At the r²SCAN with spin-orbit coupling, self-consistent level, HfFe4P2 in P4_2/mnm shows a self-consistent r2SCAN magnetocrystalline anisotropy constant K of 0.75 MJ/m³ and a magnetocrystalline anisotropy energy (MAE) per magnetic atom from self-consistent r²SCAN calculations of 0.104 meV. At the r²SCAN+rVV10 level, La2NiSnS6 in P2_1/c shows a site magnetic moment (max.) of 1.37 μB, a magnetization of 0.00 T and an energy by which FM order is favored over the best competing order of -27 meV per magnetic atom. According to r²SCAN, the (1 0 3) surface of YNb2Al4 in I4/mmm has a specific surface energy of 1.95 J m-2. In the lab, BaS2 (C2/c) shows a highest zone-centre phonon of 474 cm⁻¹ (nanostructure, Raman). According to r²SCAN, harmonic, barium disulfide in I4/mcm (element: Ba) has a min ω_opt(Γ) (r2SCAN, < 0 if imaginary) of 49 1/cm, an ω_max(Γ) (r2SCAN, no LO-TO splitting) of 482 1/cm, a min. cell-doubling phonon freq. (r2SCAN, imaginary as negative) of 37 1/cm, a most negative vibrational frequency with the r2SCAN meta-GGA (0 if all frequencies are real) of 0 1/cm, a maximum phonon frequency (r2SCAN) of 482 1/cm and a first moment of the normalized r2SCAN phonon density of states of 166 1/cm. According to r²SCAN+rVV10, SO2 in Aea2 has a bulk modulus B of 12 GPa. At the r²SCAN level, CaRhGa2 in Cmcm shows a net magnetization of 0.00 μ_B/atom. According to r²SCAN+rVV10, CsNaPdTe2 in Cmc21 has a G-modulus of 7 GPa and a tensile modulus of 20 GPa. According to r²SCAN, the (0 0 1) surface of Mn2CuGa in I4/mmm has a specific surface energy of 1.72 J m-2. According to r²SCAN+rVV10, the (10-11) surface of CaAuBi in P6_3/mmc (remark: perhaps lowered by a distortion) has a specific surface energy of 0.58 J m-2. According to r²SCAN, Sc3Al2B3O12 in Ia-3d has a mean atomic volume of 8.4 Å^3/atom. Experiment gives GeS2 (amorphous) a bulk modulus of 13.5 GPa. According to r²SCAN, GeS2 in Fd-3m has a bulk modulus B of 60 GPa. At the r²SCAN+rVV10 level, the (100) surface of CdTe in Pbca shows a specific surface energy of 0.26 J m-2. At the PBEsol level, Ti3Nb2Fe3Ru2Sb5 in Imm2 shows a G-modulus of 57 GPa and a tensile modulus of 152 GPa. According to r²SCAN+rVV10, Ag2Be2SnS5 in Cc has a heat of formation of -0.63 eV/atom. According to r²SCAN, PdRuO2 in C2/m (no spin) has a heat of formation of -0.71 eV/atom. At the PET-MAD, harmonic, on a structure that the potential relaxed and DFT didn't level, Ge2MoN4 in P63/mmc shows a minimum optical mode frequency at Γ from a machine-learning force field (MLFF, imaginary modes negative) of 27 1/cm, a highest zone-centre mode wavenumber from an ML force field neglecting LO/TO splitting of 881 1/cm, a phonon ω_min over cell-doubling q (ML potential, < 0 if imaginary) of 18 1/cm, a most negative phonon frequency (MLIP, 0 if no imaginary modes) of 0 1/cm, a MLIP maximum phonon frequency of 881 1/cm and a MLIP-predicted mean phonon wavenumber of 460 1/cm. At the SCAN level, antiperovskite La3AlN shows a density of 5.78 g/cm³ and a DOS at the Fermi level of 0.46 per eV per atom. According to r²SCAN+U, Ni2InAlO5 in P-6m2 has a net magnetization of 0.00 μ_B/atom. At the r²SCAN level, Nb12CrGa5C6 in P-62m shows a mean atomic volume of 14.5 Å^3/atom. At the r²SCAN+rVV10 level, CuHgO2 in Imma shows a calculated minimum direct energy gap of 1.21 eV. At the r²SCAN+U level, NiAu2ZrO4 in Pm (remark: the magnetic order is undecided) shows a site magnetic moment (max.) of 1.63 μB, a magnetization of 0.16 T, an unsigned degree of spin polarisation at EF of 36 % and an energy by which FM order is favored over the best competing order of 0.0 meV per magnetic atom. According to r²SCAN, Ta17CrC9 in P3m1 has a heat of formation of -0.64 eV/atom. According to r²SCAN, Cr2Si in P-3m1 (remark: the magnetic order is undecided) has a net magnetization of 0.67 μ_B/atom. At the r²SCAN level, the (101) surface of Ba3Cd2Sc2P2O5 in I4/mmm shows a specific surface energy of 0.91 J m-2. At the r²SCAN level, ZnAuF3 in Pmmm shows a density of 6.56 g/cm³, an E_compound − E_competing phases of 146 meV/atom and an E_coh of 3.24 eV/atom. Experimentally, MgGeO3 (ilmenite, R-3) has a density of 4.97 g/cm³. According to r²SCAN, magnesium metagermanate in C2/m has a density of 4.62 g/cm³, an E_compound − E_competing phases of 108 meV/atom and an E_coh of 5.07 eV/atom. According to r²SCAN+rVV10, ScVAsSe2 in P2/m (remark: the magnetic order is undecided) has a site magnetic moment (max.) of 2.12 μB, a magnetization of 0.00 T, an unsigned degree of spin polarisation at EF of 0.00 % and an energy by which FM order is favored over the best competing order of -73 meV per magnetic atom. According to r²SCAN, the (021) surface of Li5BO4 in Pmmn has a specific surface energy of 0.69 J m-2. According to r²SCAN+rVV10, ZrTaV2Se6 in P3 has a heat of formation of -1.13 eV/atom. According to r²SCAN+rVV10, Sr2InO3I in P4/nmm has a net magnetization of 0.00 μ_B/atom. At the PBEsol level, Ni2Pd7Te in C2/m shows a heat of formation of -0.08 eV/atom. At the r²SCAN level, the (10-10) surface of beta-niobium hemicarbide shows a vacuum work function of 3.28 eV.